Calculated properties

Ca2AgCuAs2 (No. 187) by MACE-MPA-0 (machine-learned potential) -> lowest zone-center optical phonon frequency (negative if imaginary) 19.36 cm-1
V6AlSn (No. 147) by r²SCAN+D3(BJ)-ATM -> formation energy from the elements -0.15 eV per atom
AsO2 (No. 53), at 6 GPa by vdW-DF-C09 -> average volume per atom 12.6 Å³ per atom; vs observed: AsO2 (Pnma) at ambient pressure: volume 13.63 Å³/atom (diffraction)
CaMgGa2Al (No. 119) by MACE-MPA-0 (machine-learned potential) (remark: without LO-TO splitting) -> maximum zone-center phonon frequency (no LO-TO splitting) 247 cm-1
Pt2AuTe6 (No. 162) by PET-OMat-S (machine-learned potential) -> formation energy from the elements -0.31 eV per atom
AgCuZnSnTe4 (No. 39) by HSE06 (remark: doubtful: it includes the strain energy of another functional's geometry) -> formation energy from the elements -0.30 eV per atom
Ca2Co3Zn (No. 166) by GGA-PBEsol -> formation energy from the elements 0.04 eV per atom
TiNb2Ru4Al (No. 166) by MS-PBEl -> formation energy from the elements -0.64 eV per atom